Calculated properties

PBEsol run on β-Li2SO4 (space group P21/c), (100) surface, 8.1 Å film finished: specific surface energy = 0.29 J m⁻²
PBE run on t-tellurium, (0001) slab, 6.0 Å film finished: calculated lowest direct band-gap energy E_dir = 0.865 eV [observed: bulk Te (P3221): band gap 0.33 eV]
WC run on Be₃ZnS₂Se₂ (space group R3m, No. 160), (112̄0) slab, 7.2 Å film finished: ionization potential = 6.06 eV
PBE+D3(BJ) run on 1T-Nb₂CS₂, 2D slab, 2 layers finished: electronic DOS in a window of about ±0.2 eV centered on the Fermi energy = 0.262 states/eV per atom
r²SCAN run on Ag₃In₂BiO₆ (space group C2/m, No. 12), (010) slab, 5.1 Å film finished: calculated lowest direct band-gap energy E_dir = 1.399 eV
PBEsol run on face-centered cubic zirconium, (001) slab, 6.7 Å film finished: specific surface energy = 1.59 J m⁻² [observed: Zr (α (hcp), P63/mmc): mean surface energy 1.9 J/m²]
PET-OMat-S (machine-learned potential) run on PtNiGe₂ (space group Pmn2₁, No. 31), (100) slab, 5.5 Å film finished: specific surface energy = 1.13 J m⁻²
PBEsol run on Li₃Ag₃Sn₂ (space group Pmmm, No. 47) finished: length of lattice vector a = 4.073 Å, lattice constant b = 4.208 Å, lattice constant c = 8.127 Å
MACE-MPA-0 (machine-learned potential) run on PdAuSn8 (space group C222), (010) surface, 5.9 Å film finished: specific surface energy = 0.34 J m⁻²
PBE run on Sn₂S₃Te (space group Imm2, No. 44), (110) slab, 10.9 Å film finished: nearest-neighbor distance averaged over all atoms = 2.619 Å, slab thickness between the outermost nuclei = 9.333 Å, smallest interatomic separation = 2.497 Å
HSE06@PBE run on alpha-silver gallium oxide finished: calculated largest energy gap near the Fermi level = 1.909 eV, calculated gap between the highest occupied and lowest unoccupied levels = 1.909 eV [observed: band gap 2.5 eV (3-layer polytype, powder, diffuse reflectance)]
r²SCAN run on Al₂B₃N₅ (space group Cm, No. 8), substitutional C impurity at the N site (site 3 of 5), 6.67% C finished: calculated largest energy gap near the Fermi level = 2.639 eV, calculated gap between the highest occupied and lowest unoccupied levels = 0.000 eV
PBE run on PdNiGeSi (space group Pmn2₁, No. 31), (010) slab, 11.5 Å film finished: electronic DOS in a window of about ±0.2 eV centered on the Fermi energy = 0.542 states/eV per atom
r²SCAN run on zinc-blende gadolinium monoxide, (110) slab, 5.7 Å film (remark: not the ground state) finished: total magnetic moment per atom = 3.67 μ_B/atom
rev-vdW-DF2 run on GaTe (space group R3m) finished: mean atomic volume = 30.7 Å^3/atom [observed: GaTe (C2/m): volume 29.94 Å³/atom (diffraction)]
PBE run on RuGeS (space group Pmn2₁, No. 31) finished: length of lattice vector a = 2.975 Å, lattice constant b = 5.358 Å, lattice constant c = 6.087 Å, volumetric mass density = 7.043 g/cm3, nearest-neighbor distance averaged over all atoms = 2.355 Å, smallest interatomic separation = 2.316 Å
PBEsol run on ilmenite nickel titanate, (0001) slab, 18.1 Å film finished: nearest-neighbor distance averaged over all atoms = 1.890 Å, slab thickness between the outermost nuclei = 15.96 Å, smallest interatomic separation = 1.792 Å
PBEsol run on TiRhCoAl (space group P4mm) finished: length of lattice vector a = 2.996 Å, lattice constant c = 5.767 Å, volumetric mass density = 7.593 g/cm3, nearest-neighbor distance averaged over all atoms = 2.532 Å, smallest interatomic separation = 2.499 Å
PBEsol run on Zr₃CN₂ (space group I4/mmm, No. 139) finished: calculated band gap E_g = 0.00 eV
PBEsol run on B1 tantalum carbide, (110) slab, 7.9 Å film finished: E_vac − E_F = 4.10 eV [observed: TaC (Fm-3m): work function 4.38 eV]
PBEsol run on PbHgS₂ (space group R3m, No. 160), neutral Hg on the Pb site, 28-atom cell finished: calculated largest energy gap near the Fermi level = 0.789 eV, calculated gap between the highest occupied and lowest unoccupied levels = 0.789 eV
PBE run on HfSi2N4 (space group R3m) finished: calculated band gap E_g = 2.38 eV
LDA run on InAl₃As₄ (space group Cm, No. 8), (010) slab, 10.2 Å film finished: ionization potential = 5.31 eV
HSEsol run on KAlF₄ (potassium tetrafluoroaluminate), slab model of the (100) surface, about 7 Å thick (on the ordered crystal's own axes), with H for the outermost F finished: calculated band gap E_g = 6.96 eV
PW91 run on Au2Cu (space group P-3m1), (0001) surface, 13.2 Å film (remark: doubtful: the k-mesh, or the interpolation on it, may be too coarse) finished: electronic DOS in a window of about ±0.2 eV centered on the Fermi energy = 0.286 states/eV per atom
PBE run on WP (tungsten phosphide), slab model of the (100) surface, about 9 Å thick, with N for the outermost P finished: electronic DOS in a window of about ±0.2 eV centered on the Fermi energy = 0.584 states/eV per atom
AM05 run on HfVO₄ (space group Pmn2₁, No. 31), neutral vanadium on the Hf site, 24-atom cell finished: net magnetic moment of the simulation cell (spin only) = 5 Bohr magnetons, largest local spin magnetic moment μ_spin = 0.908 Bohr magnetons
LDA run on As₄P₃Br₃ (space group Cm, No. 8) finished: harmonic average of the effective mass of holes over crystal directions = 0.704 mₑ
AM05 run on MnCoPtNi, slab model of the (110) surface, about 8 Å thick (on the ordered crystal's own axes) finished: electronic DOS in a window of about ±0.2 eV centered on the Fermi energy = 1.162 states/eV per atom, spin polarisation of the electronic states near the Fermi level = -34.65 %, largest local spin magnetic moment μ_spin = 3.718 Bohr magnetons
r²SCAN run on alpha-gallium oxide (space group R3̄c, No. 167), substitutional N impurity at the O site, 4.17% N finished: net magnetic moment of the simulation cell (spin only) = 1 Bohr magnetons, largest local spin magnetic moment μ_spin = 0.604 Bohr magnetons
r²SCAN+rVV10 run on PbBr2 (space group P63mc), sheet, 3 layers finished: effective mass of electrons = 0.33 mₑ
HSE06 run on Al₂NP (space group R3m, No. 160), (112̄0) slab, 6.9 Å film finished: calculated band gap E_g = 2.20 eV